rhombohedral Mg$_6$ZnSe$_7$ (R$\bar{3}$m, no. 166) / DFT-PBEsol / calculated smallest direct gap 1.408 eV
YLuCl6, sheet / HSE06@PBE / calculated smallest direct gap 6.857 eV
tetragonal anhydrous lithium hydroxide (P4/nmm, no. 129), +2% equibiaxial strain in (001) / GW (G₀W₀@PBE) / calculated smallest direct gap 7.400 eV
tetragonal MgHgZn$_2$Te$_4$ (P$\bar{4}$m2, no. 115), [100] axis strained uniaxially by -0.75% / DFT-HSE06 / calculated smallest direct gap 1.434 eV
monoclinic MgCdZn$_2$Si$_2$O$_8$ (C2, no. 5), -1% equibiaxial strain in (010) / PBE0@PBE / calculated smallest direct gap 5.278 eV
W3MoSe8 (Pmm2), +2.4% uniaxial strain along [010] / HSE06@PBE / calculated smallest direct gap 1.518 eV
HfSiO4 (I41/amd) / optB88-vdW / calculated smallest direct gap 5.723 eV
trigonal GeSi$_7$C$_8$ (P3m1, no. 156), [0001] axis strained uniaxially by +1.5% / HSE06@PBE / calculated smallest direct gap 4.351 eV
tetragonal lead zirconate titanate 50/50 (P4mm, no. 99) / rSCAN / calculated smallest direct gap 3.330 eV
trigonal Ga$_3$PAs$_2$ (P3m1, no. 156) / GW (G₀W₀@PBE) / calculated smallest direct gap 0.954 eV
AlB2N3 (C2/m), at 1 GPa / HSE06@PBE / calculated smallest direct gap 4.527 eV
AlB2As3 (Cmcm) / HSE06@PBE / calculated smallest direct gap 1.139 eV
trigonal Ge$_2$As$_2$Te$_5$ (P$\bar{3}$m1, no. 164) / TASK / calculated smallest direct gap 0.243 eV
monoclinic GeSSe (Cc, no. 9) / DFT-HSE06 / calculated smallest direct gap 2.906 eV
demicheleite-(Br) (BiSBr) (Pnma), +3.6% uniaxial strain along [010], other dimensions held / PBE+D3(BJ) / calculated smallest direct gap 1.888 eV; vs measured: BiSBr (Pnma): smallest direct gap 2.03 eV (film, photothermal deflection spectroscopy)
kalsilite (KAlSiO$_4$) (P6$_3$, no. 173), -3% (11$\bar{2}$0) biaxial strain, out-of-plane dimension fixed / HSE06@PBE / calculated smallest direct gap 6.539 eV
tetragonal BST 50/50 (P4/mmm, no. 123) / DFT (LDA) / calculated smallest direct gap 1.854 eV; vs measured: BaSrTi2O6 (alloy, Pm-3m): smallest direct gap 3.96 eV (film, optical transmittance)
monoclinic Ag$_2$GaAlO$_4$ (C2/m, no. 12) / DFT-PBEsol / calculated smallest direct gap 1.122 eV
thorium brannerite (ThTi$_2$O$_6$) / DFT-PBEsol / calculated smallest direct gap 3.270 eV
hexagonal SnZnS$_2$ (P$\bar{6}$m2, no. 187) / DFT (LDA) / calculated smallest direct gap 0.528 eV
monoclinic MgCd$_2$Se$_3$ (P2$_1$, no. 4), [010] axis strained uniaxially by +1% / HSE03 / calculated smallest direct gap 1.975 eV
rhombohedral Cd$_2$SnGeO$_6$ (R3, no. 146), +1.6% equibiaxial strain in (0001) / DFT (LDA) / calculated smallest direct gap 0.841 eV
rhombohedral InGaS$_2$ (R3m, no. 160), -1% equibiaxial strain in (0001) / HSE06@PBE / calculated smallest direct gap 1.897 eV
orthorhombic Ba$_2$ZrTiO$_6$ (Pmm2, no. 25) / LAK / calculated smallest direct gap 3.297 eV
monoclinic zirconium(IV) bromide (P2/c, no. 13) / HSE06@PBE / calculated smallest direct gap 4.187 eV
monoclinic GeSn$_3$O$_4$ (Cm, no. 8), 2 GPa / DFT-PBEsol / calculated smallest direct gap 1.526 eV
GaTe, sheet, +1.2% biaxial strain in its plane / HSE06@PBE / calculated smallest direct gap 2.428 eV
HgCl2, sheet, on the lattice of CdCl2 / PBE0@PBE / calculated smallest direct gap 4.676 eV
trigonal elemental sulfur (P3$_2$21, no. 154), [1$\bar{1}$00] axis strained uniaxially by +1.5% / DFT-PBE / calculated smallest direct gap 2.079 eV
In4TeSeS2, 2D slab / HSE06@PBE / calculated smallest direct gap 1.871 eV
PbHfO3 (P4mm) / HSEsol / calculated smallest direct gap 3.637 eV; vs measured: PbHfO3 (perovskite, Pbam): band gap 3.4 eV (optical measurement)
trigonal Sc$_2$InN$_3$ (P$\bar{3}$m1, no. 164) / WC / calculated smallest direct gap 2.068 eV